We ran r²SCAN on Sr2MgIrO6 in Fm-3m and found that its formation energy from the elements is -2.32 eV atom⁻¹.
Measurements on NaBF4 (Cmcm) find a formation enthalpy of -1844.7 kJ/mol (298 K). We ran r²SCAN on NaBF4 (sodium tetrafluoroborate) in I4_1/a and found that its formation energy from the elements is -3.16 eV atom⁻¹.
We ran r²SCAN on Y13Rh4Bi9Te4 in R3 and found that its volume is 28.9 Å3/atom.
As measured, Ba2FeWO6 (I4/m) has an ordered moment of 3.49 μB (for Fe, 10 K, neutron powder diffraction). When double perovskite Ba2FeWO6 in Fm-3m is calculated with r2SCAN+U, the largest site-resolved magnetic moment is 3.51 μB, the μ0M is 0.00 T and the energy of the lowest non-ferromagnetic order relative to the ferromagnetic state is -6 meV per magnetic atom.
When Cs2BeAs2 in C2/c is calculated with HSEsol, the theoretical electronic band gap is 1.85 eV.
When CdPoO3 in Cc is calculated with r2SCAN+rVV10, the volume is 14.8 Å3/atom.
When ZrO2 (phase not stated) is measured, the density is 6.1 g/cm³ (structural zirconia ceramic) and the cohesive energy is 7.7 eV per atom (heat of atomization, solid oxide). We ran r²SCAN on ZrO2 (zirconia) in Pnma and found that its volumetric mass density is 4.74 g/cm3, its energy relative to the most stable decomposition products is 144 meV/atom and its cohesive energy Ec is 7.39 eV atom⁻¹.
We ran r²SCAN on Ta2WAu2 in I4/mmm (spin-paired calculation) and found that its theoretical electronic band gap is 0.00 eV.